Computed values

compound & space group & system & theory & remark & result & experiment \\
\hline
Zn$_{3}$PbHg$_{2}$S$_{6}$ & P1 & - & DFT (PBEsol) & doubtful & average high-frequency dielectric constant 7.561; direction-averaged n(0) 2.750 & - \\
nickel tungstate & P2/c & under uniaxial strain of +4.5% in the [010] direction, other dimensions fixed & DFT (r2SCAN) & - & largest atomic spin magnetic moment 1.686 μB; E$_{strained}$ − E$_{unstrained}$ 15.90 meV per atom; longitudinal stress in uniaxial tension (+) or compression (−) 10.53 GPa & NiWO4 (P2/c): ordered moment 2.25 μB (for Ni, by neutron diffraction, on a single crystal) \\
La4CoBiSb & Amm2 & -1.5% uniaxial strain along [100] & DFT (PBEsol) & - & DOS near E$_{F}$ (about ±0.2 eV) 0.750 states/eV per atom; E$_{strained}$ − E$_{unstrained}$ 1.959 meV per atom; longitudinal stress in uniaxial tension (+) or compression (−) -1.516 GPa & - \\
Ag2HgGeSe4 & Pmn21 & +2% biaxial strain in the (001) plane & PET-OMat-S (machine-learned potential) & - & E$_{strained}$ − E$_{unstrained}$ 4.852 meV per atom; average in-plane stress (tensile positive) 1.400 GPa & - \\
ilmenite-type CuVO$_{3}$ & R$\bar{3}$ & under uniaxial strain of +4.5% in the [0001] direction, other dimensions fixed & r2SCANh & - & calculated minimum direct band gap 1.378 eV & - \\
Li$_{2}$CrBr$_{4}$ & C2/m & - & PBEsol+DMFT & - & largest persistent d-electron local moment in the paramagnet 3.990 μB; maximum equal-time d-shell moment 4.046 μB & - \\
face-centered cubic argon & - & - & LDA (VWN)+SOC & - & calculated band gap 8.05 eV & band gap 14.16 eV (solid, 4.2 K, exciton absorption series limit) \\
CoCu2 & I4/mmm & - & DFT (r2SCAN) & doubtful: it includes the strain energy of another functional's geometry & ΔH$_{f}$ 0.12 eV atom⁻¹ & - \\